DFT results

- SnGeO4 (Cmmm), +1% biaxial strain in the (001) plane: TPSS theoretical band-gap energy 0.79 eV
- ZrCo2 (Fd-3m): PBE mean density of states in a window of roughly ±0.2 eV centred on E_F 1.222 states/eV per atom
- PbZnS₂ (P6̄m2), same cell size and shape as SnZnS₂: rSCAN theoretical lowest direct bandgap 1.287 eV
- ordered Si₀.₂₅Ge₀.₇₅ (P4̄m2): PET-OMAD-S (machine-learned potential) (remark: without LO-TO splitting) top zone-centre optical mode 385 cm-1
- SrAl₂HfO₆ (R32): rVV10 theoretical band-gap energy 3.76 eV
- Ge₂CO₆ (C2), +0.8% isotropic strain within the (001) plane: PBEsol energy relative to the unstrained structure 0.420 meV per atom, mean in-plane stress σ_∥ (positive = tensile) 0.912 GPa
- Ru₅Rh (P3̄m1), +2.4% isotropic strain within the (0001) plane: AM05 theoretical band-gap energy 0.00 eV
- ordered SnS₀.₅Se₀.₅ (Pmn2₁): LDA (remark: without LO-TO splitting) top zone-centre optical mode 246 cm-1
- AlBNAs (P6̄m2): PBE+D3(BJ) formation enthalpy -0.17 eV per atom
- wurtzite ZnTe (P63mc): PBEsol (remark: doubtful) mean high-frequency relative permittivity 8.797 [measured: ZnTe (sphalerite, F-43m): electronic permittivity 7.28]
- ordered Ca₃Si₀.₅Ge₀.₅N (Fm3̄m): PBEsol mean density of states in a window of roughly ±0.2 eV centred on E_F 0.804 states/eV per atom, polycrystalline shear modulus in the Voigt-Reuss-Hill approximation 41.31 GPa, Young's modulus (Voigt–Reuss–Hill average) 101.2 GPa, C11 110.7 GPa, C12 36.45 GPa, C44 44.38 GPa
- Mg₂HgIn₂Bi (Pm): LDA formation enthalpy -0.14 eV per atom
- ordered BaZr₀.₅Ti₀.₅O₃ (P4mm), initial space group P4mm: GLLB-SC theoretical band-gap energy 4.66 eV [measured: BaZr0.5Ti0.5O3 (alloy, Pm-3m): band gap 3.3 eV (diffuse reflectance)]
- Al₂NP (R3m), under uniaxial strain of +1% in the [112̄0] direction: PBE+D3(BJ) cell length c 17.34 angstrom, crystal density 2.754 g/cm^3, avg. NN distance r_NN 2.022 angstrom, shortest center-to-vertex distance in the Al coordination polyhedron 1.899 angstrom, largest Al–ligand distance in the first coordination shell 2.064 angstrom, mean ε_trans -0.268 %
- CaMnS₂ (I4₁/amd): PBE formation enthalpy -1.31 eV per atom
- La4Ni3O10 (I4/mmm): PBEsol theoretical band-gap energy 0.00 eV
- La2FeAlO6 (I4/m): PBE (remark: doubtful: the run may have ended in a false, metastable or unconverged electronic or spin state) formation enthalpy -2.78 eV per atom
- ordered ZnSn₀.₅Si₀.₅O₃ (R3), (0001)-plane biaxial strain: +2.4%, cell clamped out of plane: r2SCAN direction-averaged hole mass m_h (harmonic mean) 3.007 m_0, energy relative to the unstrained structure 17.59 meV per atom, mean in-plane stress σ_∥ (positive = tensile) 10.86 GPa
- AcN (P6₃mc), +0.75% isotropic strain within the (0001) plane: PET-OMat-S (machine-learned potential) (remark: without LO-TO splitting) top zone-centre optical mode 387 cm-1
- B2 RuAl (Pm3̄m), (001)-plane biaxial strain: +2%, cell clamped out of plane: PBEsol avg. NN distance r_NN 2.612 angstrom, shortest center-to-vertex distance in the Al coordination polyhedron 2.612 angstrom, largest Al–ligand distance in the first coordination shell 2.612 angstrom
- PbSnS₂, two-dimensional structure, biaxially strained in plane by +1.5%: PET-MAD-S 1.6 (machine-learned potential) energy relative to the unstrained structure 2.637 meV per atom, mean in-plane stress (σ_xx + σ_yy)/2 (negative in compression) 0.611 N/m
- CdAs₂ (I4₁22), +2% isotropic strain within the (001) plane: PBEsol atomic volume 25.3 Å³/atom
- ordered Ga₀.₅Al₀.₅As₀.₅Sb₀.₅ (P3m1): PBEsol (remark: without LO-TO splitting) top zone-centre optical mode 323 cm-1
- In₆PAs₄Sb (Pm), +2% isotropic strain within the (001) plane: r2SCAN atomic volume 29.9 Å³/atom